Calculated properties

Ca2CdIBr5 (Cm), +2.4% uniaxial deformation along [010] by HSE06+D3(BJ) -> calculated direct band gap 3.984 eV, energy relative to the unstrained structure 2.021 meV atom⁻¹, uniaxial tensile stress (negative in compression) 0.845 GPa
Pd-Co compound PdCo8 (I4/mmm), +3% isotropic strain within the (001) plane by MEAM (force field) -> lowest zone-centre optic mode frequency (negative when imaginary) 141.2 1/cm
MoBr6 (R-3), at 4 GPa by DFT (LDA) -> volume 23.4 A^3/atom
zinc germanium arsenide (R3m) by PET-MAD-S 1.6 (machine-learned potential) (remark: metallic, and in good metals electrons carry most of the heat; the lattice part leaves out scattering by electrons, so may be too high) -> isotropic average of the lattice thermal conductivity tensor at 300 K 18.52 W/(m·K), κph(300 K) perpendicular to the c axis 21.20 W/(m·K), c-axis lattice thermal conductivity at 300 K 13.14 W/(m·K), directionally averaged lattice thermal conductivity at 300 K without isotope scattering 19.15 W/(m·K); vs experiment: ZnGeAs2 (I-42d): thermal conductivity = 0.11 W/(cm K), or 11 W/(m K) (300 K); ZnGeAs2 (chalcopyrite, I-42d): thermal conductivity = 0.114 W/(cm K)
Ti2SiO (R3m) by HSE12 -> lowest zone-centre optic mode frequency (negative when imaginary) 153.7 1/cm
RbCu3TeSe (P3m1) by DD-r²SCANH -> calculated band gap Eg 2.87 eV
Ba2SrAs2 (barium strontium arsenide) (P-3m1) by PBEsol on HSE06 bands with spin–orbit coupling -> electron mobility averaged over all directions at 300 K 61.93 cm²/(V s), ab-plane electron mobility μe at T = 300 K 66.86 cm²/(V s), electron mobility along the c axis at 300 K 52.05 cm²/(V s), orientation-averaged mobility of holes at 300 K 32.98 cm²/(V s), μh,ab (300 K) 13.86 cm²/(V s), μh,c (300 K) 71.22 cm²/(V s)
AlB3P2As2 (P3m1), -2% isotropic strain within the (0001) plane by HSEsol -> calculated band gap Eg 0.00 eV
TlPF6 (R-3m) by DFT (r2SCAN) -> εs 8.4
Ta-W-Ti compound Ta2W2Ti (I4mm) by PBEsol+DMFT -> highest long-lived on-site d-electron moment in the paramagnetic (PM) phase 0.189 μ_B, largest unscreened (instantaneous) d-shell local moment 1.611 μ_B, mass enhancement m*/m 1.050
Sc2ZnAl (Pmma) by DFT-PBEsol -> D(E) averaged from about 0.2 eV below to about 0.2 eV above EF 0.689 states/eV per atom, Voigt–Reuss–Hill shear modulus 45.01 GPa, E_VRH 114.3 GPa, Poisson's ratio (Voigt–Reuss–Hill average) 0.270, polycrystalline longitudinal sound velocity 5.890 km s⁻¹, polycrystalline transverse sound velocity 3.307 km s⁻¹
ordered Sc0.75Ga0.25N (I4/mmm) by r²SCANh -> calculated band gap Eg 1.59 eV
Hf2ZrSeTe5 (P3m1) by r²SCAN+D3(BJ) -> volume 29.9 A^3/atom
ordered AlP0.625Sb0.375 (Pm), +0.75% isotropic strain within the (010) plane by DFT-PBEsol (remark: without LO-TO splitting) -> highest-frequency Γ mode without LO–TO splitting 433 1/cm
Sn3GeRuP4 (P1) by DFT-PBEsol -> polycrystalline longitudinal sound velocity 5.387 km s⁻¹, polycrystalline transverse sound velocity 3.094 km s⁻¹, Debye temperature from elastic constants 372.9 K
Mo-Cu-Al compound Mo2CuAl9 (P312) by DFT (r2SCAN) -> volume 14.9 A^3/atom
chalcopyrite CdSiSb2 by hybrid DFT (HSE06) -> calculated direct band gap 0.818 eV
NaSr2LaS4 (P2/m) by PBEsol+D3 -> electron effective mass 0.44 m_e
RbCdBiBr3Cl3 (P1) by DFT-PBEsol (remark: without LO-TO splitting) -> highest-frequency Γ mode without LO–TO splitting 225 1/cm
LuScV2O8 (I-4m2) by r²SCAN+D3(BJ)-ATM -> lowest zone-centre optic mode frequency (negative when imaginary) 91.35 1/cm, one-third of the trace of the high-frequency dielectric tensor 4.418, directionally averaged long-wavelength refractive index 2.102, Δn (ne − no) 0.191
SnSi3 (Pmmn), -0.75% biaxial strain in the (010) plane by hybrid DFT (HSE06) -> calculated band gap Eg 0.77 eV
MgYInSiO6 (R3) by hybrid DFT (HSE06) -> volume 10.3 A^3/atom
V-Rh compound VRh7 (Fm-3m) by DFT-PBEsol -> volume 13.4 A^3/atom
OsSi4As4 (P1) by DFT (r2SCAN) (remark: without LO-TO splitting) -> highest-frequency Γ mode without LO–TO splitting 453 1/cm
BaMgGa2Al (I-4m2) by hybrid DFT (HSE06) -> volume 24.0 A^3/atom
magnesium orthovanadate (Cmce), (100) plane strained biaxially by +1.5%, remaining dimensions unchanged by hybrid DFT (HSE06) -> calculated band gap Eg 4.91 eV; vs experiment: unstrained Mg3V2O8 (Cmce): optical gap = 3.85 eV (fundamental absorption boundary, optical absorption)
GeSi5 (P3m1) by hybrid DFT (HSE06) -> volume 20.5 A^3/atom
SrMg2Ag3 (P6/mmm) by DFT-PBEsol (remark: without LO-TO splitting) -> highest-frequency Γ mode without LO–TO splitting 260 1/cm
half-Heusler CoNbSb, keeping the CoZnSb lattice by hybrid DFT (HSE06) (remark: doubtful: the cells may be in different spin or electronic states, so their differences needn't come from the stated change) -> magnetization M 0.33 μB/atom
lead tetrachloride (I-42m), at 4.5 GPa by PET-OMat-S+D3(BJ) (machine-learned potential) -> lowest zone-centre optic mode frequency (negative when imaginary) 61.19 1/cm
Ba9TeSe2 (C2/m) by hybrid DFT (HSE06) -> volume 55.6 A^3/atom
bismuthinite (bismuth sulfide) (Pnma) by vdW-DF2 -> volume 28.8 A^3/atom; vs experiment: volume = 25.36 Å³/atom (diffraction)